formula	symmetry	system	functional	formation energy from the elements [eV/atom]	experimental value
monoclinic In2AsP	P2/m	-	r2SCAN+rVV10	-0.28	-
rhombohedral MgIn3Sb3Te	R3m	-	r2SCAN+rVV10	-0.32	-
orthorhombic Nb3CN	Fddd	-	DFT-r2SCAN	-0.85	-
orthorhombic HoRuGe	Pnma	-	DFT-r2SCAN	-0.79	-
K2Ti4O9	C2/m	-	r2SCAN+U	-3.10	-
orthorhombic TlBi2	Cmmm	no spin	r2SCAN+rVV10	0.00	-
rhombohedral Ba3AuSn33	R3m	-	DFT-r2SCAN	-0.14	-
orthorhombic Cs2Ni(O2)2	Immm	-	r2SCAN+U	-0.91	-
tetragonal Sr15LaBi12Br4	I4/mmm	-	r2SCAN+rVV10	-1.23	-
monoclinic NbV5O15	Cm	-	DFT-r2SCAN	-2.49	-
tetragonal LaSi2	P42/mmc	-	DFT-r2SCAN	-0.69	LaSi2 (I41/amd): formation enthalpy = -44.4 kcal/mol (298 K)
PdTl	P63/mmc	-	DFT-r2SCAN	-0.08	-
trigonal KAl2GeAs	P3m1	-	r2SCAN+rVV10	-0.43	-
LiSeH	P-3m1	-	r2SCAN+rVV10	-0.65	-
orthorhombic PON	P212121	-	DFT-r2SCAN	-1.25	PON (alloy, I-42d): formation enthalpy = -371.7 kJ/mol (298 K, high-temperature solution calorimetry in sodium molybdate melt)
tetragonal ZnAl2SnSb4	I-4	-	DFT-r2SCAN	-0.18	-